DFT results

According to HISS, Zr<sub>3</sub>MnO (Pm-3m) has a net spin moment of 0.63 Bohr magnetons per atom.
At the DFT-r2SCAN level, K<sub>2</sub>AuAs (Cmcm) (remark: doubtful) shows a low-frequency dielectric constant of 11.7.
At the DFT (LDA) level, CaTi<sub>2</sub>Ir<sub>3</sub> (P4/mmm) shows a density of electronic states g(E) within roughly 0.2 eV on either side of the Fermi level of 0.557 states/eV per atom.
According to TASK, Mg2CdP2 (P3m1) has a hole eff. mass (directional harmonic avg.) of 0.416 m₀.
At the DFT-r2SCAN level, KLiSnS<sub>2</sub> (C2/m) (at p = 4 GPa) (remark: without LO-TO splitting) shows a top zone-centre optical mode of 504 cm⁻¹.
At the DFT-r2SCAN level, Al<sub>4</sub>PAsSb<sub>2</sub> (I-4) shows an electron band mass of 0.32 m₀.
According to DFT-PBEsol, MnFePd (I4mm) (remark: not the ground state) has a Poisson's ratio (Hill) of 0.319, a polycrystalline longitudinal sound velocity of 5.290 km s⁻¹, an isotropic aggregate V<sub>S</sub> of 2.728 km s⁻¹ and a Θ<sub>D</sub> (elastic) of 383.6 K.
At the DFT-PBEsol level, BaTeF<sub>6</sub> (C2/m) shows a bulk modulus B<sub>0</sub> of 16 GPa.
According to DFT-HSE06, orthorhombic platinum monogermanide has a ΔH<sub>f</sub> of -0.60 eV/atom. Experiment gives it a formation enthalpy of -90.79 kJ/mol (direct synthesis calorimetry).
According to r2SCAN+SOC, Sc<sub>2</sub>Au<sub>3</sub>In<sub>2</sub> (R-3m) has a mean atomic volume of 21.1 Å3/atom.
At the optB88-vdW level, MgCd3Te4 (C2/m) shows a density of electronic states g(E) within roughly 0.2 eV on either side of the Fermi level of 0.268 states/eV per atom.
At the DFT-r2SCAN level, Pb<sub>3</sub>S<sub>4</sub> (Pbam) shows a lowest optical phonon frequency at Γ (imaginary shown as negative) of 19.35 cm⁻¹.